Calculated properties

trigonal Ga2S2Se in P-3m1, cell parameters taken from Al2S2Se
functional: PBE+D3(BJ)
density of states within about 0.2 eV of the Fermi level: 0.399 states/eV per atom

rhombohedral Li2Na2OS in R3m
functional: DFT-PBEsol
energy of formation: -1.22 eV/atom

orthorhombic CrCuCs2O4 in Cmc2_1
functional: DFT (r2SCAN)
largest spin moment on one atom: 1.220 μB

rhombohedral ordered In0.5Al0.5Bi in R-3m
functional: DFT-PBE
density of states within about 0.2 eV of the Fermi level: 0.582 states/eV per atom
mean Fermi velocity: 8.695 10⁵ m/s

La5Sn3 in P63/mcm
functional: DFT (r2SCAN)
volume: 34.7 Å³/atom

rhombohedral InSbTe3 in R3m, +2% strain applied along the [11-20] axis
functional: PBE+D3(BJ)
lattice constant a: 4.284 Å
lattice constant c: 28.87 Å
density: 6.645 g/cm³
mean distance to the nearest neighbour: 2.976 Å
shortest distance from In to its first shell of neighbours: 2.911 Å
longest distance from In to its first shell of neighbours: 3.135 Å

cubic Ru12Mn4Re12Ti in I-43m
functional: DFT-PBE
largest spin moment on one atom: 3.450 μB

cubic Co3Mn in Pm-3m
functional: DFT-PBEsol
remark: doubtful
net moment: 0.31 μB/atom
experiment: Co0.75Mn0.25 (alloy, Fm-3m): saturation moment per atom 0.5 μB (magnetisation)

TaGeSi in P4mm, on the lattice of WGeSi
functional: DFT-PBEsol
computed band gap: 0.00 eV
experiment: unstrained TaGeSi (phase not stated): band gap 0 eV (metallic, no gap)

tetragonal Nb2CN in P4/nmm, -2.4% strain applied along the [001] axis
functional: DFT-PBE
remark: doubtful
energy relative to the unstrained cell: 13.36 meV/atom

rutile SnO2 in P42/mnm, -1% biaxial strain in the (001) plane
functional: DFT-PBEsol
lattice constant a: 4.725 Å
lattice constant c: 3.240 Å
density: 6.917 g/cm³
mean distance to the nearest neighbour: 2.048 Å
shortest distance from O to its first shell of neighbours: 2.048 Å
longest distance from O to its first shell of neighbours: 2.073 Å
experiment: unstrained SnO2 (cassiterite, P42/mnm): density 6.95 g/cm³ (single crystal); unstrained SnO2 (rutile, P42/mnm): a = 4.737, c = 3.186 Å (low temperature)

cubic TlMo3N in Pm-3m, cell parameters taken from Ti3TlN
functional: DFT-PBE
mean distance to the nearest neighbour: 2.280 Å
mean distance from the Mo site to its 2 nearest neighbours: 2.106 Å

MgAl2S4 in Fd-3m
functional: WC
mean electron mass: 0.39 m_e

tetragonal perovskite TiBaO3, (001) plane strained biaxially by -3.6%, remaining dimensions unchanged
functional: GW (G0W0@PBE)
computed band gap: 3.53 eV
experiment: unstrained TiBaO3 (tetragonal, P4mm): band gap 3.3 eV

orthorhombic Sn3GeSi2N8 in Imm2, (010) biaxial strain, ε = -0.8%
functional: DFT-PBEsol
hole mass (harmonic mean over directions): 0.815 m_e
energy relative to the unstrained cell: 2.316 meV/atom
mean in-plane stress, positive in tension: -3.949 GPa

orthorhombic AlGaIn2As2P2 in Pmm2, [100], [010] shear strain component = +4.5%
functional: HSE06@PBE
computed band gap: 1.54 eV

orthorhombic Ti2HfPb3O9 in Cmmm
functional: DFT (LDA)
remark: doubtful
hole mass (harmonic mean over directions): 0.434 m_e

cinnabar (HgS), (10-10) plane strained biaxially by -2.25%, remaining dimensions unchanged
functional: PBE+D3(BJ)
mean electron mass: 0.67 m_e
experiment: unstrained HgS (zinc blende, F-43m): electron mass 0.05 m_e

trigonal W5HfCN5 in P3m1
functional: DFT-PBE
density of states within about 0.4 eV of the Fermi level: 0.373 states/eV per atom

monoclinic AlGaIn2P4 in Cm, (001) plane strained biaxially by -3%, remaining dimensions unchanged
functional: CHGNet 0.3.0 (machine-learned potential)
energy relative to the unstrained cell: 18.80 meV/atom
mean in-plane stress, positive in tension: -4.637 GPa

trigonal Ga2CCl2 in P-3m1
functional: r2SCAN+rVV10
energy of formation: -0.36 eV/atom

tetragonal CuCo2 in I4/mcm
functional: DFT-PBE
lattice constant a: 5.601 Å
lattice constant c: 4.554 Å
density: 8.434 g/cm³
mean distance to the nearest neighbour: 2.250 Å
shortest distance from Co to its first shell of neighbours: 2.237 Å
longest distance from Co to its first shell of neighbours: 2.441 Å

cubic TaKO3 in Pm-3m, +3% strain applied along the [110] axis
functional: DFT-PBEsol
remark: doubtful
energy relative to the unstrained cell: 9.615 meV/atom

tetragonal Cd2SrPAs in P4mm
functional: RPBE
mean electron mass: 0.23 m_e